DFT results

monoclinic Hg₃CdZnS₂Te₃ in Pm, monoclinic, -0.5% equibiaxial strain in (001)
functional: Stillinger-Weber (force field)
atomic volume: 28.5 A^3/atom

orthorhombic Ru₅Co in Amm2, orthorhombic
functional: HSE06
N(E) within ~0.2 eV of E_F: 0.570 states/eV per atom
spin polarization near the Fermi level: -1.32 %
maximum spin magnetic moment on a single atom: 2.113 μB

tetragonal EuFCl in P4/nmm, tetragonal, +2% uniaxial strain parallel to [001]
functional: r2SCAN
atomic volume: 19.4 A^3/atom

orthorhombic Ga₂TaO₄ in Imma, orthorhombic
functional: SevenNet-0 (machine-learned potential)
remark: doubtful: it relaxed to a cell whose proportions differ from the given one's by over 8%
formation enthalpy: -1.77 eV per atom

rhombohedral TiMgO₃ in R32, rhombohedral, R32 site ordering, fraction of unlike pairs = 12%
functional: r2SCAN
atomic volume: 10.7 A^3/atom
experiment: TiMgO3 (R-3): volume = 10.25 Å³/atom (diffraction)

trigonal MoWTiSe₆ in P3m1, trigonal
functional: r²SCAN+rVV10
ρ_calc: 7.012 g cm⁻³
average nearest-neighbor distance: 2.538 Å
length of lattice vector a: 3.360 Å
c lattice constant: 19.41 Å
mean Ti-site bond distance (CN = 6): 2.535 Å

AgSbSeS in R3m
functional: HSE06
electron band mass: 0.21 m₀

cubic ZrK₂PoO₆ in Fm-3m, cubic
functional: PBEsol
G_H: 94.97 GPa
modulus of elasticity (Hill average): 233.3 GPa
second-order elastic constant C11: 327.4 GPa
second-order elastic constant C12: 50.79 GPa
second-order elastic constant C44: 73.55 GPa

NiTa2Cl12 in P-1
functional: rVV10
atomic volume: 23.7 A^3/atom

monoclinic C₂N₄O₄Se₃ in C2/c, monoclinic
functional: r²SCAN+D4
calculated direct gap E_g,dir: 1.333 eV

Ga2YB2N5 in R3m
functional: PET-MAD-S 1.6 (machine-learned potential)
remark: without LO-TO splitting
top zone-centre optical mode: 1179 cm⁻¹

triclinic CH₈N₄O₄S in P-1, triclinic, at p = 1.5 GPa
functional: HSE06+D3(BJ)
remark: doubtful
electron band mass: 4.32 m₀

monoclinic NbCrSr₂O₆ in C2/m, monoclinic, spin-unpolarized
functional: RPA@r²SCAN
remark: doubtful: it includes the strain energy of another functional's geometry
energy referenced to the state obtained from a ferromagnetic (FM) initial guess: 1477 meV per Cr atom

tetragonal SnSi₇ in P-4m2, tetragonal
functional: GFN1-xTB (tight binding)
bulk modulus: 82 GPa

rhombohedral CoKO₂ in R-3m, rhombohedral
functional: r2SCAN
remark: without LO-TO splitting
top zone-centre optical mode: 587 cm⁻¹

rhombohedral SrLi₂Na₂P₂ in R-3m, rhombohedral
functional: LC-ωPBE
calculated direct gap E_g,dir: 6.471 eV